Calculated properties

1. C2N4O4Te3 (space group C2/c): r2SCAN+D3(BJ) V/N 17.5 Å3/atom
2. Sc2InS (space group R-3m): DFT-LDA V/N 19.6 Å3/atom
3. MgScIr4 (space group F-43m), under uniaxial strain of +0.5% in the [111] direction: PET-OMat-S (machine-learned potential) V/N 16.8 Å3/atom
4. Al2Se3 (space group Imm2): HSE V/N 25.4 Å3/atom [observed: Al2Se3 (Cc): volume = 24.63 Å³/atom (diffraction)]
5. Fe6BP2 (space group P-62m), spins ferromagnetic: r²SCAN V/N 10.4 Å3/atom
6. GeSi7 (space group P-4m2): r²SCAN V/N 20.4 Å3/atom
7. FeCu9Zn2 (space group P4/mmm): PET-OMat-S (machine-learned potential) V/N 12.2 Å3/atom
8. alpha-quartz GeO2: PET-MAD-S 1.6 (machine-learned potential) V/N 13.7 Å3/atom [observed: volume = 13.53 Å³/atom (diffraction)]